Simulation summary

AsS2 in Pa-3 by vdW-DF3-opt2 → average volume per atom 19.6 Å³/atom
Mg2ZnS3 in P3m1 by GGA-PBEsol → average volume per atom 21.4 Å³/atom
AgNa5As2S8 in Pm, +1.5% uniaxial strain along [010] by r²SCAN → average volume per atom 25.9 Å³/atom
barium carbide (BaC2) in C2/m by HSE → average volume per atom 23.3 Å³/atom
Sc4ZrAg in P4/mmm, +0.8% biaxial strain in the (001) plane by GGA-PBEsol → average volume per atom 22.2 Å³/atom
V2CSn in Ama2 by GGA-PBEsol → average volume per atom 15.6 Å³/atom
WNbS5 in P21/m by rev-vdW-DF2 → average volume per atom 19.0 Å³/atom
Tl2Zn4NbTa in P4/mmm, -0.5% biaxial strain in the (110) plane by PET-OMat-S (machine-learned potential) → average volume per atom 17.5 Å³/atom
Pb7Se3Te4 in R-3m, R-3m order with 43% unlike pairs by MACE-MPA-0 (machine-learned potential) → average volume per atom 33.1 Å³/atom
CuRuTaMg in P4/nmm by r²SCAN → average volume per atom 15.6 Å³/atom
CaSr2BaTe4 in P2/m by MACE-MPA-0 (machine-learned potential) → average volume per atom 38.3 Å³/atom
SnZnCu2Se2Te2 in C2, +0.75% uniaxial strain along [001] by PET-MAD-S 1.6 (machine-learned potential) → average volume per atom 25.9 Å³/atom
CdPbS2 in P4/mmm by BEEF-vdW → average volume per atom 24.7 Å³/atom
CsCl-type ZnYb by PET-OMat-S (machine-learned potential) → average volume per atom 21.6 Å³/atom [lab value: volume 23.90 Å³/atom (diffraction)]
Fe3Co4Ni5 in Pmm2, +1.5% biaxial strain in the (001) plane by GGA-PBEsol → average volume per atom 10.7 Å³/atom
Hf4GaGeSi2 in P-6m2 by GGA-PBEsol → average volume per atom 19.3 Å³/atom
HgCdSSe in P3m1 by TPSS → average volume per atom 28.4 Å³/atom
B2 MoW, +1% biaxial strain in the (001) plane by EAM (force field) → average volume per atom 16.1 Å³/atom
SnCd2S3 in Immm by GGA-PBEsol → average volume per atom 21.0 Å³/atom
Ga2B2NP3 in P3m1 by GGA-PBEsol → average volume per atom 14.0 Å³/atom
CaTlO3 in Pm-3m by GGA-PBEsol → average volume per atom 14.6 Å³/atom
Ta5Sb in P-62m by SevenNet-l3i5 (machine-learned potential) → average volume per atom 18.9 Å³/atom
CuSrAs in P4/nmm by SevenNet-0 (machine-learned potential) → average volume per atom 22.2 Å³/atom
SnNiRe in F-43m by WC → average volume per atom 16.7 Å³/atom
Ni2Ga2Se5 in P-3m1 by BEEF-vdW → average volume per atom 22.2 Å³/atom
AlGa2N3 in P3m1, +2% biaxial strain in the (0001) plane by GGA-PBEsol → average volume per atom 11.4 Å³/atom
AlCoIrMn in P42/mmc by r²SCAN → average volume per atom 12.7 Å³/atom
C4H20B4Cl2N2O6 in P-1, at 2 GPa by MACE-MPA-0+D3(BJ) (machine-learned potential) → average volume per atom 8.9 Å³/atom
V7Zn in I4/mmm by r2SCAN+SOC → average volume per atom 13.3 Å³/atom
Zn4Pd4MgLi3 in Cm by r²SCAN → average volume per atom 14.0 Å³/atom
CoAuO2 in P63/mmc, -2.25% uniaxial strain along [0001] by GGA-PBEsol → average volume per atom 10.7 Å³/atom
rock-salt InAs in Fm-3m by HSE → average volume per atom 22.7 Å³/atom [lab value: InAs (F-43m): volume 27.79 Å³/atom (diffraction)]